Calculated properties

[GFN1-xTB (tight binding)] IrNi3Si4 in Pm (remark: doubtful: it relaxed to a cell whose proportions differ from the given one's by over 8%): average volume per atom = 14.2 Å3/atom
[SevenNet-0 (machine-learned potential)] Te in C2/m (remark: doubtful: it relaxed to a cell whose proportions differ from the given one's by over 8%): average volume per atom = 32.7 Å3/atom [experiment: Te (P3121): volume = 34.00 Å³/atom (diffraction)]
[r2SCAN] Na3LiZn2S4 (sodium lithium zinc sulfide) in Imm2, uniaxially strained by +2.4% along [100]: average volume per atom = 19.9 Å3/atom
[PBE] Sn3Ge3N8 in P-6: average volume per atom = 14.7 Å3/atom
[PBEsol] A15 Mo3Ge: average volume per atom = 14.9 Å3/atom
[PBE] NaVS2 (sodium vanadium sulfide) in P-3m1: average volume per atom = 18.3 Å3/atom [experiment: NaVS2 (R3m): volume = 16.98 Å³/atom (diffraction)]
[SevenNet-0 (machine-learned potential)] ScTaO4 in Cmmm: average volume per atom = 12.2 Å3/atom
[PET-OMAD-S (machine-learned potential)] Zn6WO8 (zinc tungsten oxide) in Fm-3m, 4 GPa: average volume per atom = 10.5 Å3/atom
[MACE-MPA-0 (machine-learned potential)] trigonal Se in P3121, at 1 GPa: average volume per atom = 30.1 Å3/atom [experiment: Se (P3221) at ambient pressure: volume = 27.10 Å³/atom (diffraction)]
[PET-OMAD-S (machine-learned potential)] Bi2O2Se in I4/mmm, biaxial ε∥ = +3.6%, (110) plane: average volume per atom = 19.1 Å3/atom [experiment: unstrained Bi2O2Se (I4/mmm): volume = 18.49 Å³/atom (diffraction)]
[PBE] LaFeSi in P4/nmm: average volume per atom = 20.1 Å3/atom
[PET-OMat-S (machine-learned potential)] Si5C3 in Cm, biaxial ε∥ = -1.6%, (001) plane: average volume per atom = 12.5 Å3/atom
[PET-OMat-S (machine-learned potential)] Ta5Ge3 (tantalum germanide) in I4/mcm, uniaxially strained by -1% along [110]: average volume per atom = 16.7 Å3/atom
[PET-MAD-S 1.6 (machine-learned potential)] Hf2Ti3C5 (hafnium titanium carbide) in R-3m: average volume per atom = 11.2 Å3/atom
[PET-OMat-S (machine-learned potential)] NbCrN in P4/nmm: average volume per atom = 11.4 Å3/atom [experiment: volume = 11.36 Å³/atom (diffraction)]
[PBE] Hg2AsF in R3m, 4 GPa: average volume per atom = 20.1 Å3/atom
[r2SCAN] SnPb2Si3Ge6 in P31m, -0.8% biaxial strain in the (0001) plane: average volume per atom = 25.4 Å3/atom
[r2SCAN] 2H-GaSb, biaxial ε∥ = -3%, (10-10) plane: average volume per atom = 27.6 Å3/atom
[MACE-MPA-0 (machine-learned potential)] Ag2BiSbO6 in R3 (remark: doubtful: it relaxed to a cell whose proportions differ from the given one's by over 8%): average volume per atom = 14.9 Å3/atom
[PET-OMAD-S (machine-learned potential)] tetragonal TlSe in I4/mcm: average volume per atom = 27.5 Å3/atom [experiment: volume = 28.02 Å³/atom (diffraction)]
[PET-MAD-S 1.6 (machine-learned potential)] RbAlO2 in Fd-3m: average volume per atom = 16.1 Å3/atom [experiment: volume = 15.47 Å³/atom (diffraction)]
[PET-MAD-S 1.6 (machine-learned potential)] Nb2CSi in Pmmn: average volume per atom = 14.0 Å3/atom
[PBEsol] CdHgSSe in Pmm2: average volume per atom = 26.8 Å3/atom
[PBEsol] Zr6CP5 in C2/m: average volume per atom = 17.2 Å3/atom